| formula | symmetry | case | functional | remark | result | expt. |
|---|---|---|---|---|---|---|
| WCr10 | C2/m | - | r2SCAN+rVV10+SOC | - | calculated bandgap energy 0.00 eV | - |
| Cd3Pb5O8 | Cm | lattice parameters set to Sr3Pb5O8 values | GW (G₀W₀@r2SCAN) | - | calculated bandgap energy 2.41 eV | - |
| AlB2-type chromium diboride | P6/mmm | (0001)-plane biaxial strain: +3%, cell clamped out of plane | HSE | - | calculated bandgap energy 0.00 eV | unstrained CrB2 (P6/mmm): band gap = 0 eV (a metal, no gap) |
| PtCo3Al4 | P4/mmm | - | GGA-PBEsol | - | power reflection coefficient at 589 nm 47.63 %; refractive index n (λ = 589 nm) 2.583; extinction coefficient k at 589 nm 2.625; refractive index n (λ = 193 nm) 2.163; extinction coefficient k at 193 nm 2.332 | - |
| iron antimonate | I41/a | at 6 gigapascals | GGA-PBEsol | - | magnetic moment per atom 0.82 μB per atom | - |
| NbZrGe2O8 | P-42m | - | r²SCAN | - | average volume per atom 10.8 A^3/atom | - |
| CuAgNi2Al2 | Amm2 | - | r2SCAN+rVV10 | - | electronic density of states near the Fermi level (within about 0.2 eV) 0.436 states/eV per atom | - |
| ordered Ba0.5Ca0.5Si2 | P6/mmm | - | r²SCAN | - | electronic density of states near the Fermi level (within about 0.4 eV) 0.473 states/eV per atom | - |
| Cd4SnSe5 | I-4 | - | r²SCAN | doubtful | harmonic mean of the directional hole effective masses 5.529 m0 | - |
| AgZn5 | P-62m | - | LDA | without LO-TO splitting | ω_max(Γ) 258 cm⁻¹ | - |
| LiTmS2 | R-3m | - | PET-OMat-S (machine-learned potential) | - | lowest optical phonon frequency at Γ (imaginary shown as negative) 132.7 cm⁻¹ | - |
| C5H12N2S | P21/c | at 0.5 gigapascals | r2SCAN+D3(BJ) | without LO-TO splitting | ω_max(Γ) 3360 cm⁻¹ | - |
| Pt4NiCd | P4/mmm | - | HSE | doubtful | magnetic moment per atom 0.29 μB per atom | - |
| CsMnVCl6 | P312 | - | r²SCAN | - | electronic density of states near the Fermi level (within about 0.2 eV) 0.630 states/eV per atom; DOS spin polarization near EF 100 %; largest local magnetic moment (spin contribution) 4.457 μB | - |
| ordered SrPdSi0.5Ge2.5 | Amm2 | - | GGA-PBEsol | - | enthalpy of formation -0.60 eV atom⁻¹ | - |
| SiBi4Se7 | P-3m1 | under biaxial strain of -1.5% in the (0001) plane | r2SCAN+rVV10 | - | average volume per atom 27.1 A^3/atom | - |
| InAl5P2As4 | P3m1 | at 2 gigapascals | HSE | - | average volume per atom 22.3 A^3/atom | - |
| NbCo3NiAg | Cm | Cm ordering, 42% unlike pairs | optPBE-vdW | doubtful | magnetic moment per atom 0.25 μB per atom | - |
| CoPd4Ni2Au | P4mm | - | PBEsol+DMFT | - | largest long-lived d-shell local moment in the paramagnetic state 1.869 μB; maximum short-time (τ = 0) d-shell moment 1.987 μB | - |
| ScZnAlSn | Pmmm | - | HSE | - | enthalpy of formation -0.38 eV atom⁻¹ | - |
| C16H10HgN4O2 | P-1 | at 3 gigapascals | rVV10 | - | harmonic mean of the directional hole effective masses 1.273 m0 | - |
| Ti3Co5 | P4/mmm | - | mBEEF | - | electronic density of states near the Fermi level (within about 0.2 eV) 0.541 states/eV per atom; DOS spin polarization near EF 5.46 %; largest local magnetic moment (spin contribution) 1.622 μB | - |
| Li2Pb2Se3 | C2/m | lattice parameters set to Li2Sn2Se3 values | PET-MAD-S 1.6 (machine-learned potential) | - | Hill shear modulus 17.11 GPa; VRH-averaged elastic modulus E 43.03 GPa; ν_VRH 0.257; longitudinal sound speed in the polycrystalline material 2.866 km/s; vt (polycrystal) 1.638 km/s; θD^el 186.0 K | - |
| Ge2S3H2 | R-3 | at 6 gigapascals | RS-DDH | - | calculated lowest direct bandgap 3.301 eV | - |